Simulation summary

CaF$_{2}$ in No. 194, under 4 GPa pressure
functional: PBEsol+D3
computed E$_{g}$^dir: 6.237 eV
measured: CaF2 (Fm-3m) at ambient pressure: smallest direct gap 12.1 eV (far-UV reflectance)

ordered Sn$_{1.5}$Si$_{1.5}$C$_{4}$ in No. 160, under 3 GPa pressure
functional: DFT-r2SCAN
computed VBM–CBM gap: 0.00 eV

Al$_{4}$Pt$_{2}$W in No. 166
functional: optB88-vdW
computed VBM–CBM gap: 0.00 eV

PdMo$_{8}$ in No. 139
functional: DFT-r2SCAN
volume per atom: 15.7 Å³/atom

C$_{22}$H$_{14}$N$_{2}$ in No. 14, under 3 GPa pressure
functional: SCC-DFTB+LJ (tight binding)
computed VBM–CBM gap: 2.46 eV

BiIn$_{2}$IrO$_{8}$ in No. 65, (001) in-plane biaxial strain of +1.6%
functional: TPSS
net magnetization: 0.15 μB/atom

NiPrSi in No. 109
functional: DFT-HSE06
computed VBM–CBM gap: 0.00 eV

TiV$_{2}$Ag$_{2}$Se$_{6}$ in No. 162
functional: MACE-MPA-0 (machine-learned potential)
lowest zone-center optical phonon frequency (negative if imaginary): -59.35 cm-1

chalcopyrite CdGeP2 in I-42d, I-42d order
functional: DFT-PBEsol
volume per atom: 22.1 Å³/atom
measured: CdGeP2 (I-42d): volume 22.15 Å³/atom (diffraction)

GaHf$_{2}$C in No. 160
functional: r2SCAN+SOC
enthalpy of formation: -0.84 eV/atom

YbKBr$_{3}$ in No. 221, (111) in-plane biaxial strain of +1.5%
functional: DFT-HSE06
cell length a: 5.668 Å
density: 4.124 g/cc
average distance from each atom to its closest neighbor: 3.060 Å
shortest Yb nearest-neighbour distance: 2.834 Å
longest center-to-vertex distance in the Yb coordination polyhedron: 2.834 Å
strain along the (111) plane normal: -1.628 %

TaPtS4 in P2/m, at 0.5 GPa
functional: v2-sregTM
DOS within ~0.2 eV of E$_{F}$: 0.545 states/eV per atom

ordered Hg$_{0.2}$Mg$_{0.8}$O in No. 139
functional: MACE-MPA-0 (machine-learned potential)
remark: without LO-TO splitting
highest phonon wavenumber at q = 0 (without LO–TO splitting): 571 cm-1

Co$_{2}$YSi$_{2}$ in No. 139, under 20 GPa pressure
functional: r2SCAN+rVV10
volume per atom: 13.0 Å³/atom

Sn$_{4}$CuPt$_{3}$Ba$_{2}$ in No. 115, [001] axis strained uniaxially by +1.5%
functional: DFT-PBEsol
DOS within ~0.2 eV of E$_{F}$: 0.511 states/eV per atom
ΔE vs. the undeformed cell: 1.284 meV atom⁻¹
uniaxial stress (+ tensile, − compressive): 1.135 GPa

VTaO$_{4}$ in No. 31
functional: SCAN
remark: doubtful: so small a gap may close between the k-points
computed VBM–CBM gap: 0.02 eV